Computed values

CaZnNI (R3m) | PET-OMat-S (machine-learned potential) (remark: without LO-TO splitting) | highest optical phonon frequency at Γ: 336 cm⁻¹
YPb3 (Pm-3m) | SCAN (remark: doubtful) | density of electronic states g(E) within roughly 0.2 eV on either side of the Fermi level: 0.499 states/eV per atom | average v_F: 6.521 10⁵ m/s
WMoS2Se2 (Pm), -1.5% biaxial strain in the (001) plane | PBE+D3(BJ) | lowest zone-center optical phonon frequency (negative if imaginary): 127.0 cm⁻¹
lead zirconate titanate 50/50 (Pmm2), ε_[010] = -1.5%, uniaxial | DFT-PBEsol | E_strained − E_unstrained: 1.694 meV atom⁻¹ | uniaxial stress σ (positive in tension): -2.556 GPa
Sn6MgZnO8, sheet, +1% biaxial strain in its plane | DFT-r2SCAN (remark: doubtful) | electron affinity (EA): 2.05 eV
InSn3 (Fm-3m), +1.6% uniaxial strain along [111] | r²SCAN+rVV10 | computed band gap E_g: 0.00 eV
barium scandium tantalum oxide (Ba₂ScTaO₆) (Pmm2), ε_[100] = -1.5%, uniaxial | DFT-r2SCAN | computed direct band gap: 2.004 eV [experiment: unstrained Ba2ScTaO6 (Fm-3m): band gap 4.66 eV (powder, diffuse reflectance)]
neodymium nickel germanide (NdNiGe₄) (Cmmm) | DFT-PBE | lattice parameter a: 4.036 Å | b-axis lattice constant: 28.12 Å | lattice parameter c: 4.142 Å
beta-moly disilicide (P6₂22) | DFT-PBEsol | volume per atom: 13.2 Å³ per atom [experiment: MoSi2 (I4/mmm): volume 13.42 Å³/atom (diffraction)]
Na₄SrSe₂F₂ (P4/mmm) | PBE+D4 | formation enthalpy: -1.72 eV atom⁻¹
BaSnPCl (R3m) | r²SCAN+rVV10 | computed band gap E_g: 1.26 eV
barium titanium oxide (Ba₄Ti₃O₁₀) (Cmce), at p = 9 GPa | rSCAN | computed direct band gap: 2.313 eV
ordered Hg₀.₅Zn₀.₅Te (P3m1), ε_biax = -1.5% in the (0001) plane | PET-OMAD-S (machine-learned potential) | E_strained − E_unstrained: 3.728 meV atom⁻¹ | average in-plane stress (σ_xx + σ_yy)/2 (tensile > 0): -1.287 GPa
MoCoSi (Amm2), +1.5% uniaxial strain along [001], other dimensions held | DFT-PBEsol | density of electronic states g(E) within roughly 0.4 eV on either side of the Fermi level: 0.693 states/eV per atom | E_strained − E_unstrained: 3.608 meV atom⁻¹ | uniaxial stress σ (positive in tension): 6.530 GPa
silver(I) telluride (Cmce) | DFT-PBEsol | density of electronic states g(E) within roughly 0.2 eV on either side of the Fermi level: 0.115 states/eV per atom
intermetallic MoCo₂ (Fd3̄m), +1.5% [001] uniaxial strain, lateral dimensions fixed | DFT-PBEsol | average nearest-neighbour interatomic distance: 2.449 Å | minimum first-shell distance around Mo: 2.717 Å | largest Mo–ligand distance in the first coordination shell: 2.849 Å
Cd₂SnGeO₆ (R3), at p = 8 GPa | PET-OMAD-S (machine-learned potential) | volume per atom: 10.9 Å³ per atom
La2Y2Si3 (P-6m2), at 3 GPa | DFT-r2SCAN | volume per atom: 30.0 Å³ per atom
HfZr2TiSe8 (P-42m) | MACE-MPA-0 (machine-learned potential) | c11: 128.8 GPa | c12: 56.43 GPa | c13: 57.27 GPa | c33: 124.2 GPa | c44: -46.69 GPa
cubic hafnium dioxide (Fm3̄m) | LAK | bulk modulus K: 267 GPa [experiment: HfO2 (PbCl2 type, Pnma): bulk modulus 340 GPa]
SrLaFeTiO₆ (F4̄3m), ε_[111] = -1.5%, uniaxial | CHGNet 0.3.0 (machine-learned potential) | volume per atom: 12.3 Å³ per atom
BaNi₂PAs (P4mm), ε_[110] = +0.8%, uniaxial | DFT-PBE | average Poisson strain: -0.299 %
Mn₂PCl (P3m1) | DFT-PBEsol (remark: not the ground state) | net magnetic moment μ: 1.51 μB/atom
Cs₂Pb₂ClBr₅ (Fmm2) | DFT-r2SCAN | average electron effective mass: 0.25 m_e